r2SCAN+D3(BJ) predicts that C7H5Br2NO2 (space group P-1) (-1% axial strain in the [010] direction) has a V/N of 12.0 Å³ per atom. When unstrained C7H5Br2NO2 (P-1) is measured, the volume is 12.35 Å³/atom (293 K, diffraction).
DFT-PBEsol gives Pt2Ni3TiAl6 (space group Amm2) (+0.75% axial strain in the [100] direction) a V/N of 13.4 Å³ per atom.
mBEEF predicts that HfRu6Sn (space group P4/mmm) has a V/N of 14.8 Å³ per atom.
DFT-r2SCAN predicts that Nb3Pd4 (space group I4/mmm) has a V/N of 16.3 Å³ per atom.
HSE06+D3(BJ) gives C28H16S2 (space group P21/c) (pressurized to 1.5 GPa) a V/N of 9.1 Å³ per atom. Experimentally, C28H16S2 (P21/c) at ambient pressure has a volume of 10.14 Å³/atom (113 K, diffraction).
DFT-r2SCAN predicts that NaGaCl3Br (space group Cm) has a V/N of 29.9 Å³ per atom.
PET-OMat-S (machine-learned potential) predicts that WCoNi2Si5 (space group Imm2) has a V/N of 13.7 Å³ per atom.
PET-OMat-S (machine-learned potential) predicts that In6GaN7 (space group R3) (-1.2% axial strain in the [1-100] direction) has a V/N of 15.3 Å³ per atom.
DFT-PBEsol gives Mn5Fe2Co3 (space group P4/mmm) (+2% biaxial strain in the (100) plane) a V/N of 11.1 Å³ per atom.
DFT-r2SCAN predicts that RuZrNbN2 (space group R3m) has a V/N of 12.5 Å³ per atom.
PET-OMat-S (machine-learned potential) predicts that W3MoCu2Al10 (space group P4/mmm) has a V/N of 14.8 Å³ per atom.
rVV10 predicts that C4H2N2O4 (space group P21/c) (pressurized to 1.5 GPa) has a V/N of 9.2 Å³ per atom. Experimentally, C4H2N2O4 (P21/c) at ambient pressure has a volume of 10.12 Å³/atom (293 K, diffraction).
rVV10 gives CdTeMoO6 (space group P21212) a V/N of 14.4 Å³ per atom. In experiments on CdTeMoO6 (P-421m), the volume is 14.05 Å³/atom (diffraction).
DFT-PBEsol gives bilayer strontium ruthenate (space group I4/mmm) ((110) biaxial strain, ε = -1%) a V/N of 12.7 Å³ per atom. Experiment gives unstrained Sr3Ru2O7 (I4/mmm) a volume of 12.96 Å³/atom (diffraction).
MACE-MPA-0 (machine-learned potential) gives Co2Cu4AgMg (space group Pmm2) a V/N of 13.3 Å³ per atom.
PET-OMat-S (machine-learned potential) predicts that Rh6Pt (space group C2/m) has a V/N of 14.3 Å³ per atom.